Simulation summary

Compound, Symmetry, Case, measured, Functional, Remark, Computed electronic band gap [eV]
ordered RbKSe₀.₅S₀.₅, Pmn2₁, -, -, r2SCAN, -, 2.67
Sn₂Cu, Fm3̄m, constrained to the PdSn₂ lattice, -, r2SCAN, -, 0.00
KRbAl2Se4, Pm, on the lattice of KRbAl2S4, -, GW (G0W0 from HSE06), -, 4.66
Zn₃PbS₂Se₂, Pm, -, -, HSE06, -, 1.81
CdNaP, P4/nmm, -, -, HSE06, -, 0.95
ordered NbAs₀.₂₅P₀.₇₅, C2, ε_biax = +0.75% in the (001) plane, -, HSE12s, -, 0.00
CuPtPSe₂, Cmc2₁, constrained to the PtCuPS₂ lattice, -, HSE06, doubtful, 0.47
Tl₃CuP₂Te₂, P4̄m2, -, -, PBEsol, -, 0.00
Mg₃GeN, Pm3̄m, -, -, TM, -, 0.00
CaMg₃, Pm3̄m, constrained to the Mg₃Y lattice, -, HSE06, -, 0.00
Li2PdSb, F-43m, -, -, HSEsol, -, 0.00
Ga₂ZnCaSi, Imm2, -, -, rSCAN, -, 0.00
ordered In₀.₅Ga₀.₅Sb₀.₅P₀.₅, Cm, -, -, HSE06, -, 0.49
ordered GaSBr₀.₅I₀.₅, Pmm2, -, -, r2SCAN0, -, 2.60
ordered MgSn₀.₅Ge₀.₅As₂, I4̄, -, -, r2SCAN, -, 1.09
LuLiRb₂F₆, Fm3̄m, -, -, TASK, -, 9.81
SrThCl6, R-3, -, -, r2SCAN0, -, 7.78
Cu₂AgMg, I4/mmm, -, -, HISS+SOC, -, 0.00
Al₃Zr₂Hf₂, P6/mmm, -, -, HISS, -, 0.00
ordered PbSe₀.₅Te₀.₅, R3̄m, ε_biax = +3% in the (0001) plane, "unstrained PbSe0.5Te0.5 (alloy, Fm-3m): band gap = 0.3 eV (300 K, optical gap)", HSE06, -, 0.71
ZnAgY, P6̄m2, -, -, r2SCAN, -, 0.00
SnIn₂MgO₆, R3, +0.5% uniaxial deformation along [11̄00], -, HSE06, -, 3.44
ScBi₃S₃Te₃, Pm, -, -, r2SCAN+D3(BJ), -, 1.23
K3NaCl4, Cmmm, -, -, evGW0@r2SCAN, -, 8.45